First-principles data

LDA run on Y3InN4 in Pm-3m, on the lattice of Sc3InN4 finished: Hill shear modulus = 176.7 GPa, Hill Young's modulus EH = 458.8 GPa, elastic stiffness constant C11 = 786.3 GPa, elastic stiffness constant C12 = 174.6 GPa, elastic stiffness constant C44 = 120.3 GPa
MACE-MPA-0 (machine-learned potential) run on PdNi3SiGe3 in Pm finished: Hill shear modulus = 53.72 GPa, Hill Young's modulus EH = 141.6 GPa
PBE run on CdSc2O4 in Fd-3m finished: Hill shear modulus = 56.11 GPa, Hill Young's modulus EH = 148.5 GPa, elastic stiffness constant C11 = 189.8 GPa, elastic stiffness constant C12 = 115.0 GPa, elastic stiffness constant C44 = 73.69 GPa
MACE-MPA-0 (machine-learned potential) run on VMnN in I-4m2 finished: Hill shear modulus = 73.70 GPa, Hill Young's modulus EH = 174.7 GPa, elastic stiffness constant C11 = 314.2 GPa, elastic stiffness constant C12 = 72.59 GPa, elastic stiffness constant C13 = 37.10 GPa, elastic stiffness constant C33 = 83.73 GPa
GFN1-xTB (tight binding) run on Si in Ia-3 finished: Hill shear modulus = 40.99 GPa, Hill Young's modulus EH = 102.9 GPa, energy difference ΔE relative to the diamond-type (A4) structure = 164.1 meV/atom, Voigt-Reuss-Hill Poisson ratio ν_VRH = 0.256, Vickers hardness (empirical model) = 6.189 GPa, longitudinal wave speed cL in a polycrystal = 7.347 km/s; vs experiment: Si (Fd-3m): shear modulus = 68.9 GPa, Young's modulus = 165 GPa, Poisson's ratio = 0.22 (298 K); Si (diamond structure, Fd-3m): longitudinal speed of sound = 8433 m/s; Si (diamond, Fd-3m): Knoop hardness = 1150 kgf/mm², or 11.28 GPa (300 K)
GFN1-xTB (tight binding) run on aluminum phosphide in R-3m, in the unit cell of GaP finished: Hill shear modulus = 24.09 GPa, Hill Young's modulus EH = 61.47 GPa, elastic stiffness constant C11 = 69.46 GPa, elastic stiffness constant C12 = 25.43 GPa, elastic stiffness constant C13 = 28.94 GPa, elastic stiffness constant C33 = 119.2 GPa
PET-OMat-S (machine-learned potential) run on CeFeIrP2 in I-4m2 finished: Hill shear modulus = 57.81 GPa, Hill Young's modulus EH = 145.1 GPa, elastic stiffness constant C11 = 260.8 GPa, elastic stiffness constant C12 = 109.8 GPa, elastic stiffness constant C13 = 84.33 GPa, elastic stiffness constant C33 = 71.29 GPa
SevenNet-l3i5 (machine-learned potential) run on Cs2TaNbO6 in Pmm2 finished: Hill shear modulus = 30.72 GPa, Hill Young's modulus EH = 79.75 GPa
PET-OMat-S (machine-learned potential) run on CoAgAl2 in P4/mmm finished: Hill shear modulus = 42.24 GPa, Hill Young's modulus EH = 111.8 GPa, elastic stiffness constant C11 = 195.2 GPa, elastic stiffness constant C12 = 84.37 GPa, elastic stiffness constant C13 = 96.77 GPa, elastic stiffness constant C33 = 95.07 GPa
PET-OMAD-S (machine-learned potential) run on Al2CS in R3m finished: Hill shear modulus = 61.37 GPa, Hill Young's modulus EH = 152.5 GPa, elastic stiffness constant C11 = 218.7 GPa, elastic stiffness constant C12 = 65.45 GPa, elastic stiffness constant C13 = 38.08 GPa, elastic stiffness constant C33 = 177.7 GPa
PBEsol run on Li2HgSiTe4 in I-42m finished: Hill shear modulus = 9.64 GPa, Hill Young's modulus EH = 26.08 GPa, elastic stiffness constant C11 = 42.83 GPa, elastic stiffness constant C12 = 29.00 GPa, elastic stiffness constant C13 = 22.68 GPa
r2SCAN+D4 run on β-magnesium chloride in P-3m1 finished: Hill shear modulus = 14.32 GPa, Hill Young's modulus EH = 35.65 GPa, relative energy vs. the R-3m polymorph = 0.03 meV/atom, Voigt-Reuss-Hill Poisson ratio ν_VRH = 0.245
SevenNet-0+D3(BJ) (machine-learned potential) run on GaLuO3 in C2/m finished: Hill shear modulus = 53.55 GPa, Hill Young's modulus EH = 141.8 GPa, Voigt-Reuss-Hill Poisson ratio ν_VRH = 0.324, longitudinal wave speed cL in a polycrystal = 5.224 km/s, S-wave velocity of the polycrystalline material = 2.668 km/s, elastic-constant Debye temperature TD = 379.2 K
PET-OMat-S (machine-learned potential) run on TiMo in Pm-3m finished: Hill shear modulus = 6.64 GPa, Hill Young's modulus EH = 19.66 GPa, relative energy vs. the Cmmm polymorph = 44.44 meV/atom
LDA run on AlBAs2 in R3m finished: Hill shear modulus = 61.68 GPa, Hill Young's modulus EH = 151.9 GPa, elastic stiffness constant C11 = 172.7 GPa, elastic stiffness constant C12 = 44.61 GPa, elastic stiffness constant C13 = 46.48 GPa
Stillinger-Weber (force field) run on Cd5Zn3Te8 in Cm finished: Hill shear modulus = 20.33 GPa, Hill Young's modulus EH = 53.23 GPa, Voigt-Reuss-Hill Poisson ratio ν_VRH = 0.309, longitudinal wave speed cL in a polycrystal = 3.560 km/s, S-wave velocity of the polycrystalline material = 1.870 km/s, elastic-constant Debye temperature TD = 196.6 K
MACE-MPA-0 (machine-learned potential) run on TaNi3GeSi3 in Pm (remark: doubtful: it relaxed to a cell whose proportions differ from the given one's by over 8%) finished: Hill shear modulus = 47.80 GPa, Hill Young's modulus EH = 129.5 GPa, Voigt-Reuss-Hill Poisson ratio ν_VRH = 0.354, longitudinal wave speed cL in a polycrystal = 5.205 km/s, S-wave velocity of the polycrystalline material = 2.474 km/s, elastic-constant Debye temperature TD = 346.6 K
MACE-MPA-0 (machine-learned potential) run on MgZnSnO4 in Pmma finished: Hill shear modulus = 54.45 GPa, Hill Young's modulus EH = 144.0 GPa, Voigt-Reuss-Hill Poisson ratio ν_VRH = 0.323, longitudinal wave speed cL in a polycrystal = 6.222 km/s, S-wave velocity of the polycrystalline material = 3.184 km/s, elastic-constant Debye temperature TD = 463.5 K
CHGNet 0.3.0 (machine-learned potential) run on Li4RuCo3O8 in R-3m finished: Hill shear modulus = 40.91 GPa, Hill Young's modulus EH = 108.4 GPa, elastic stiffness constant C11 = 189.6 GPa, elastic stiffness constant C12 = 87.49 GPa, elastic stiffness constant C13 = 63.19 GPa, elastic stiffness constant C33 = 140.6 GPa
PBEsol run on GaAlS3 in R-3 finished: Hill shear modulus = 39.91 GPa, Hill Young's modulus EH = 105.5 GPa, elastic stiffness constant C11 = 169.4 GPa, elastic stiffness constant C12 = 77.19 GPa, elastic stiffness constant C13 = 55.76 GPa
SevenNet-l3i5 (machine-learned potential) run on CdZn2Se3 in P3m1 finished: Hill shear modulus = 17.41 GPa, Hill Young's modulus EH = 46.87 GPa, elastic stiffness constant C11 = 76.03 GPa, elastic stiffness constant C12 = 37.06 GPa, elastic stiffness constant C13 = 34.42 GPa, elastic stiffness constant C33 = 93.50 GPa
PBEsol run on CaGa2Se4 in I-4 finished: Hill shear modulus = 15.30 GPa, Hill Young's modulus EH = 38.93 GPa, elastic stiffness constant C11 = 70.67 GPa, elastic stiffness constant C12 = 18.48 GPa, elastic stiffness constant C13 = 21.20 GPa
MACE-MPA-0 (machine-learned potential) run on HfTiN in Cmmm finished: Hill shear modulus = 110.0 GPa, Hill Young's modulus EH = 280.9 GPa
PET-OMat-S (machine-learned potential) run on InGa2AlSb4 in Pm finished: Hill shear modulus = 24.09 GPa, Hill Young's modulus EH = 60.81 GPa
SevenNet-l3i5 (machine-learned potential) run on MoZn3 in Pm-3m finished: Hill shear modulus = 34.23 GPa, Hill Young's modulus EH = 94.61 GPa, elastic stiffness constant C11 = 148.0 GPa, elastic stiffness constant C12 = 126.6 GPa, elastic stiffness constant C44 = 70.65 GPa, Voigt-Reuss-Hill Poisson ratio ν_VRH = 0.382
PBEsol run on Ag3SbTe4 in Pm-3m finished: Hill shear modulus = 17.64 GPa, Hill Young's modulus EH = 48.73 GPa, elastic stiffness constant C11 = 154.0 GPa, elastic stiffness constant C12 = 25.80 GPa, elastic stiffness constant C44 = 4.39 GPa
PET-OMAD-S (machine-learned potential) run on R8 germanium finished: Hill shear modulus = 36.78 GPa, Hill Young's modulus EH = 91.20 GPa, elastic stiffness constant C11 = 111.3 GPa, elastic stiffness constant C12 = 38.99 GPa, elastic stiffness constant C13 = 33.79 GPa, elastic stiffness constant C33 = 92.91 GPa; vs experiment: Ge (Fd-3m): Young's modulus = 132 GPa; Ge (diamond, Fd-3m): shear modulus = 56.6 GPa (isotropic polycrystal average)
PET-MAD-S 1.6 (machine-learned potential) run on Ga3PAs2 in P3m1, on the lattice of In3PAs2 finished: Hill shear modulus = 31.89 GPa, Hill Young's modulus EH = 66.97 GPa, elastic stiffness constant C11 = 68.81 GPa, elastic stiffness constant C12 = 4.15 GPa, elastic stiffness constant C13 = 1.44 GPa, elastic stiffness constant C33 = 71.55 GPa
PET-OMat-S+D3(BJ) (machine-learned potential) run on Mo4S4SeTe3 in Pm finished: Hill shear modulus = 29.51 GPa, Hill Young's modulus EH = 74.12 GPa, Voigt-Reuss-Hill Poisson ratio ν_VRH = 0.256
PET-OMat-S (machine-learned potential) run on TaPd3 in Pm-3m finished: Hill shear modulus = 39.02 GPa, Hill Young's modulus EH = 109.9 GPa, elastic stiffness constant C11 = 231.0 GPa, elastic stiffness constant C12 = 181.8 GPa, elastic stiffness constant C44 = 53.17 GPa, Voigt-Reuss-Hill Poisson ratio ν_VRH = 0.408
PBE run on zinc-blende gallium phosphide in F-43m finished: Hill shear modulus = 51.30 GPa, Hill Young's modulus EH = 125.7 GPa, elastic stiffness constant C11 = 124.8 GPa, elastic stiffness constant C12 = 52.06 GPa, elastic stiffness constant C44 = 64.57 GPa; vs experiment: shear modulus = 55.3 GPa (isotropic average of measured elastic constants), Young's modulus = 142 GPa, C11 = 138.2 GPa (single crystal, 300 K), C12 = 62.5 GPa (cubic, single crystal), C44 = 70.3 GPa (quoted from Yogurtcu et al. 1981)
PET-OMAD-S (machine-learned potential) run on Sn3Si5 in R3m finished: Hill shear modulus = 29.94 GPa, Hill Young's modulus EH = 77.57 GPa, elastic stiffness constant C11 = 109.3 GPa, elastic stiffness constant C12 = 43.13 GPa, elastic stiffness constant C13 = 35.94 GPa, elastic stiffness constant C33 = 120.0 GPa